Calculated properties

Task: estimate the PBEsol result for MgAl2HfO6 (space group R3).
Answer: average volume per atom 9.7 Å³ per atom

Task: estimate the r2SCAN result for the Ag-Cu compound Ag8Cu (space group P-1).
Answer: average volume per atom 16.7 Å³ per atom

Q: What does HSE06 give for Ag2Y2Te3Se (space group P-3m1)?
A: The average volume per atom is 27.9 Å³ per atom.

Q: What does PET-OMat-S (machine-learned potential) give for the Co-Ga compound CoGa3 (space group P4_2/mnm)?
A: The average volume per atom is 16.0 Å³ per atom.
In the lab, it shows a volume of 15.33 Å³/atom (diffraction).

Q: What does PET-OMat-S (machine-learned potential) give for SrSe3 (strontium selenide) (space group P-42_1m)?
A: The average volume per atom is 26.7 Å³ per atom.

Q: What does HSE06 give for Sr4Ni4Sn7Si (space group Cm)?
A: The average volume per atom is 23.5 Å³ per atom.

Q: What does r2SCAN give for ZrTiTe3 (zirconium titanium telluride) (space group P2_1/m)?
A: The average volume per atom is 27.3 Å³ per atom.

Q: What does r2SCAN+D3(BJ)-ATM give for YPS (space group P4/nmm)?
A: The average volume per atom is 19.2 Å³ per atom.

Q: What does SG4 give for Ni2Pd2TiZr2As4 (space group Pm)?
A: The average volume per atom is 16.2 Å³ per atom.

Q: What does PBEsol give for the Ag-Cu compound Ag2Cu7 (space group I4/mmm)?
A: The average volume per atom is 12.6 Å³ per atom.

Q: What does PBEsol give for BeCd3Te4 (beryllium cadmium telluride) (space group P-43m)?
A: The average volume per atom is 30.8 Å³ per atom.

Task: estimate the LDA result for A15 Nb3Ga (space group Pm-3n).
Answer: average volume per atom 16.4 Å³ per atom
Experiment gives it a volume of 17.21 Å³/atom (diffraction).

Task: estimate the PBEsol result for Al5AsTe3Se (space group Imm2).
Answer: average volume per atom 22.0 Å³ per atom

Task: estimate the PET-OMat-S (machine-learned potential) result for AgHg2AlS4 (space group I-42m).
Answer: average volume per atom 24.2 Å³ per atom

Task: estimate the r2SCAN result for Ti2Zr2Ca3BaO12 (space group R3m).
Answer: average volume per atom 13.1 Å³ per atom

Task: estimate the PBEsol result for Zr3CoSi2 (space group Pnma).
Answer: average volume per atom 17.3 Å³ per atom

Task: estimate the PBEsol result for TiCrN (titanium chromium nitride) (space group P4/nmm).
Answer: average volume per atom 10.1 Å³ per atom

Q: What does PBEsol give for YPtAu2 (space group I4/mmm)?
A: The average volume per atom is 18.2 Å³ per atom.

Q: What does r2SCAN give for Y4ScSe4 (space group I4/m)?
A: The average volume per atom is 24.8 Å³ per atom.

Task: estimate the optB88-vdW result for the Ca-Zn-Cd compound Ca3ZnCd3 (space group Imm2).
Answer: average volume per atom 26.3 Å³ per atom

Task: estimate the PBEsol result for Pt4Ni4Ru4Ti3Ta (space group Immm).
Answer: average volume per atom 13.4 Å³ per atom

Task: estimate the r2SCAN result for SnSO5 (space group C2/c).
Answer: average volume per atom 13.2 Å³ per atom

Q: What does HSE06 give for Cd2SnS4 (cadmium tin sulfide) (space group I-4)?
A: The average volume per atom is 26.2 Å³ per atom.

Q: What does SG4 give for SrPtAl2Si (strontium platinum aluminum silicide) (space group Fmm2)?
A: The average volume per atom is 19.3 Å³ per atom.